Q: What does PBE0@PBE give for ZnSnO$_{2}$ in P2$_{1}$/m, No. 11?
A: The theoretical bandgap energy is 2.39 eV.

Q: What does LDA give for ordered Sn$_{0.25}$Si$_{0.75}$O$_{2}$ in Fmm2, No. 42 (P = 1 GPa)?
A: The theoretical bandgap energy is 3.29 eV.

Q: What does LAK give for WTiCP in P$\bar{6}$m2, No. 187?
A: The theoretical bandgap energy is 0.00 eV.

Experimentally, ZnTe (F-43m) has a band gap of 2.39 eV (2 K).
Task: estimate the GW (G0W0 from PBE) result for zincblende ZnTe.
Answer: theoretical bandgap energy 2.30 eV

In the lab, GaTe (layered, C2/m) shows a band gap of 1.66 eV (300 K).
Q: What does HSE06@PBE give for epsilon-GaTe?
A: The theoretical bandgap energy is 0.78 eV.

Task: estimate the PBEsol result for CdBaOS in Cmcm, No. 63.
Answer: theoretical bandgap energy 1.63 eV

Task: estimate the PBE result for ordered Ga$_{0.5}$In$_{0.5}$As$_{0.5}$Sb$_{0.5}$ in P3m1, No. 156.
Answer: theoretical bandgap energy 0.00 eV

As measured, Cu2GeSe3 (Cc) has a band gap of 0.81 eV (300 K, optical absorption edge).
Q: What does r2SCAN give for Cu$_{2}$GeSe$_{3}$ in Cc, No. 9 (remark: doubtful: so small a gap may close between the k-points)?
A: The theoretical bandgap energy is 0.07 eV.

Q: What does rev-vdW-DF2 give for GeSb$_{2}$S$_{4}$ in R3m, No. 160?
A: The theoretical bandgap energy is 0.19 eV.

In experiments on SnBaO3 (Pm-3m), the band gap is 3.17 eV (cubic perovskite, single crystal, 5 K, optical absorption).
Q: What does PBE0@PBE give for cubic SnBaO$_{3}$?
A: The theoretical bandgap energy is 2.71 eV.

Q: What does GW (G0W0 from PBE) give for AlGaBN$_{3}$ in P3m1, No. 156 (P = 6 GPa)?
A: The theoretical bandgap energy is 4.80 eV.

Q: What does WC give for ordered ZnS$_{0.8}$Se$_{0.2}$ in R3m, No. 160?
A: The theoretical bandgap energy is 1.28 eV.